{"compound": "Cu", "space_group": "Fm-3m", "method": "SevenNet-l3i5 (machine-learned potential)", "mean atomic volume [Å3/atom]": 11.8, "measured": "volume = 11.83 Å³/atom (diffraction)"}
{"compound": "copper(I) sulfide (Cu₂S)", "space_group": "P4₃2₁2, no. 96", "system": "+1% uniaxial strain parallel to [110]", "method": "r2SCAN meta-GGA", "elastic strain energy [meV per atom]": 0.339, "uniaxial tensile stress (negative in compression) [GPa]": 0.761}